Computed values

When MgIn2SnAs4 (I-42m) (+1.5% biaxial strain in the (001) plane, other dimensions held) is calculated with HSE (remark: without LO-TO splitting), the highest optical phonon frequency at Γ is 273 cm^-1.
We ran r²SCAN on CuFr5O2Po (P4/mmm) (+1.5% uniaxial deformation along [110], cell otherwise fixed) (remark: without LO-TO splitting) and found that its highest optical phonon frequency at Γ is 599 cm^-1.
When PtRuP (F-43m) is calculated with GGA-PBEsol (remark: without LO-TO splitting), the highest optical phonon frequency at Γ is 327 cm^-1.
We ran r²SCAN on Ti6HfTa2In3 (Cmmm) (remark: without LO-TO splitting) and found that its highest optical phonon frequency at Γ is 246 cm^-1.
When Ni7Mn (Fm-3m) (biaxial ε_∥ = -0.75%, (001) plane) is calculated with r²SCAN (remark: without LO-TO splitting), the highest optical phonon frequency at Γ is 324 cm^-1.
When ordered SrMg0.5Zn0.5 (P4/mmm) is calculated with HSE (remark: without LO-TO splitting), the highest optical phonon frequency at Γ is 158 cm^-1.
When IrNi (Pmmn) is calculated with BEEF-vdW (remark: without LO-TO splitting), the highest optical phonon frequency at Γ is 245 cm^-1.
When Na2SrSiTe4 (I-42m) is calculated with PET-OMat-S (machine-learned potential) (remark: without LO-TO splitting), the highest optical phonon frequency at Γ is 337 cm^-1.
We ran r²SCAN on RhHfAs (F-43m) (in the TiRhAs lattice) (remark: without LO-TO splitting) and found that its highest optical phonon frequency at Γ is 253 cm^-1.
When CdI2-type SiS2 (P-3m1) is calculated with rev-vdW-DF2 (remark: without LO-TO splitting), the highest optical phonon frequency at Γ is 559 cm^-1. Experimentally, SiS2 (bulk chain structure of edge-sharing tetrahedra, Ibam) has a highest zone-centre phonon of 630 cm⁻¹ (Raman).
We ran r²SCAN on Al2Au2Se3Te (C2) (remark: without LO-TO splitting) and found that its highest optical phonon frequency at Γ is 365 cm^-1.
We ran r²SCAN on Cu3RbSSe (P3m1) (remark: without LO-TO splitting) and found that its highest optical phonon frequency at Γ is 407 cm^-1.
We ran PET-MAD-S 1.6 (machine-learned potential) on YZrCu2Ga2 (P-6m2) (remark: without LO-TO splitting) and found that its highest optical phonon frequency at Γ is 227 cm^-1.
When ordered InP0.8Sb0.2 (I-4) is calculated with GFN1-xTB (tight binding) (remark: without LO-TO splitting), the highest optical phonon frequency at Γ is 345 cm^-1.
We ran HSE on ordered AlP0.5Sb0.5 (C2/m) (in the Ga2PSb lattice) (remark: without LO-TO splitting) and found that its highest optical phonon frequency at Γ is 303 cm^-1.
When Ga5Sb3N6As2 (P3m1) (in the Ga5Al3N6As2 lattice) is calculated with GGA-PBEsol (remark: without LO-TO splitting), the highest optical phonon frequency at Γ is 802 cm^-1.
When AlIn2Hf3 (P4/mmm) is calculated with MACE-MPA-0 (machine-learned potential) (remark: without LO-TO splitting), the highest optical phonon frequency at Γ is 258 cm^-1.
We ran HSE06+D3(BJ) on TiTe3 (P21/m) (at a pressure of 4 GPa) (remark: without LO-TO splitting) and found that its highest optical phonon frequency at Γ is 301 cm^-1.
We ran GGA-PBEsol on BaPt3 (R-3m) (remark: without LO-TO splitting) and found that its highest optical phonon frequency at Γ is 170 cm^-1.
When Ir2CuZn (P4mm) (+1.5% uniaxial strain along [100]) is calculated with GGA-PBEsol (remark: without LO-TO splitting), the highest optical phonon frequency at Γ is 229 cm^-1.
When NbTe2Br2 (P-1) (on the lattice of NbSe2Br2) is calculated with rVV10 (remark: without LO-TO splitting), the highest optical phonon frequency at Γ is 262 cm^-1.
When Y2PdSn3 (Cm) is calculated with GGA-PBEsol (remark: without LO-TO splitting), the highest optical phonon frequency at Γ is 212 cm^-1.
When SnBaLi2Te2Se2 (Fmm2) is calculated with PET-OMat-S (machine-learned potential) (remark: without LO-TO splitting), the highest optical phonon frequency at Γ is 326 cm^-1.
We ran HSE on CdInYLa (F-43m) (remark: without LO-TO splitting) and found that its highest optical phonon frequency at Γ is 129 cm^-1.